Computed values

Ag1 In1 Y4 [P4/mmm] by DFT (PBEsol) -> ΔEf -0.3 eV per atom
ordered FeSi0.5Ge0.5 [P4/mmm] by rVV10 -> mean density of states in a window of roughly ±0.4 eV centred on EF 0.601 states/eV per atom, highest Γ-point phonon frequency of the simulation cell 332.8 cm-1, mixing energy relative to FeSi and FeGe in the Pm-3m structure 48.80 meV per atom
Au2 In2 Sb1 [P-3m1], under uniaxial strain of -1.5% in the [11-20] direction by PET-OMAD-S (machine-learned potential) (remark: without LO-TO splitting) -> ω_max(Γ) 142 cm-1
silica [C2] by DFT (PBEsol) -> ε∞ (isotropic average) 2.220, directionally averaged long-wavelength refractive index 1.490 [experiment: SiO2 (amorphous): electronic permittivity 2.25; SiO2 (quartz, P3121): refractive index 1.553 (at 589.3 nm, 293 K)]
Mn2 Ru1 Si1 [F-43m] by PBEsol+SOC (remark: doubtful) -> mean density of states in a window of roughly ±0.2 eV centred on EF 0.431 states/eV per atom, maximum spin magnetic moment on a single atom 3.003 μ_B, maximum absolute m_orb over all atomic sites 0.021 μ_B
Co3 Mo2 Ti3 V3 W1 [Imm2] by HSEsol -> volume per atom 13 Å^3/atom
Hg1 Mg2 Se5 Zn2 [I-4m2], at a pressure of 1.5 GPa by DFT (PBEsol) (remark: without LO-TO splitting) -> ω_max(Γ) 338 cm-1
Ru1 Zn2 [P4/mmm] by PBEsol+SOC (remark: doubtful) -> mean density of states in a window of roughly ±0.2 eV centred on EF 0.644 states/eV per atom
ordered IrGa0.5Al0.5 [P4/mmm] by MACE-MPA-0 (machine-learned potential) (remark: without LO-TO splitting) -> ω_max(Γ) 337 cm-1
Cs1 K1 S1 [F-43m] by DFT (PBEsol) -> GH 5.59 GPa, VRH Young's modulus 15.16 GPa, elastic stiffness coefficient c11 30.39 GPa, elastic stiffness coefficient c12 11.06 GPa, elastic stiffness coefficient c44 3.81 GPa
tungsten [P6/mmm] by r2SCAN-L -> volume per atom 17 Å^3/atom [experiment: W (Im-3m): volume 15.85 Å³/atom (diffraction)]
Al1 As4 B1 Ga2 [I-42m], fixed Ga2AlBP4 cell by DFT (PBEsol) -> calculated min. direct gap 0.738 eV
TaNbWMo [I4/mmm] by OFR2 -> ΔEf -0.1 eV per atom
C1 Cu1 S2 Ta2 [P3m1] by HSE12s -> mean density of states in a window of roughly ±0.2 eV centred on EF 0.164 states/eV per atom
As3 Hg1 Mg1 P1 Sn2 [P1], (001) plane strained biaxially by +2.25% by vdW-DF2 -> energy difference ΔE with respect to the unstrained lattice 4.829 meV per atom, ⟨σ∥⟩ (tension positive) 1.109 GPa
ordered Sn0.2Ge0.1Si0.7 [Imm2] by rev-vdW-DF2 (remark: doubtful: the gap is so narrow that the bands may be crossed or inverted) -> calculated min. direct gap 0.125 eV
Cd1 In1 K1 Mg1 S2 Se2 [C2] by DFT (r2SCAN) -> ε∞ (isotropic average) 4.778, directionally averaged long-wavelength refractive index 2.186
Ba2 Bi1 Nb1 O6 [C2/m], under uniaxial strain of -0.8% in the [001] direction by DFT (r2SCAN) (remark: without LO-TO splitting) -> ω_max(Γ) 755 cm-1
Ga2 La1 Y1 [P4/mmm] by PET-OMat-S (machine-learned potential) (remark: without LO-TO splitting) -> ω_max(Γ) 150 cm-1
ordered AlP0.75As0.25 [P-4m2], under uniaxial strain of -1.6% in the [100] direction by MN12-SX -> calculated bandgap 2.0 eV
Hf1 N6 W1 Zr4 [P3m1] by r2SCAN-L -> volume per atom 12 Å^3/atom
Zr4AuSnC2 [P-6m2] by hybrid DFT (HSE06) (remark: doubtful: it includes the strain energy of another functional's geometry) -> ΔEf -0.8 eV per atom
Ge1 Ti1 Zr1 [I4/mmm] by DFT (PBEsol) (remark: without LO-TO splitting) -> ω_max(Γ) 273 cm-1
ordered Hf0.75Zr0.25N [Pmm2], fixed Hf3TiN4 cell by DFT (r2SCAN) -> electron-phonon mass enhancement parameter λ 0.382, electronic mean free path ℓ at 300 K 9.640 nm